First-principles data

r²SCAN+U gives Fe2RuO5 (P-3c1) a volume of 10.2 Å³ per atom. r²SCAN predicts that Mn4Si2B (I4/mmm) has a volume of 13.4 Å³ per atom. r²SCAN predicts that tetragonal Nb2Ba2O5 (P4/nmm) has a volume of 15.3 Å³ per atom. r²SCAN+rVV10 gives triclinic MoThHgSe6 (P1) a volume of 27.3 Å³ per atom. r²SCAN+rVV10 predicts that MgAl2Se4 (Fd-3m) has a volume of 22.0 Å³ per atom. r²SCAN+rVV10 gives monoclinic NbCoTe2 (P2_1/c) a volume of 22.8 Å³ per atom. Measurements on NbCoTe2 (P21/c) find a volume of 22.37 Å³/atom (298 K, diffraction). r²SCAN+rVV10 gives rhombohedral Cu5TeS4 (R3m) a volume of 18.1 Å³ per atom. r²SCAN gives monoclinic MgSiO3 (P2_1/c) a volume of 11.0 Å³ per atom. In experiments on MgSiO3 (Pbca), the volume is 10.42 Å³/atom (diffraction). r²SCAN predicts that tetragonal Co2FeHf (P4/mmm) has a volume of 13.7 Å³ per atom. r²SCAN+U+rVV10 gives rhombohedral Ta3FeO6F6 (R3m) a volume of 18.4 Å³ per atom. r²SCAN gives TiIrO4 (P21/c) a volume of 10.5 Å³ per atom. r²SCAN+U predicts that Al3MoO6 (Ia-3) has a volume of 9.7 Å³ per atom. r²SCAN gives monoclinic ZrBeMgSiN4 (Pc) a volume of 10.9 Å³ per atom. r²SCAN predicts that tetragonal OsRu2O6 (P4_2/mnm) has a volume of 10.6 Å³ per atom. r²SCAN predicts that Ca3SiSe5 (Pbcm) has a volume of 27.6 Å³ per atom. r²SCAN+rVV10 predicts that triclinic Au3RuP3 (P-1) has a volume of 16.3 Å³ per atom.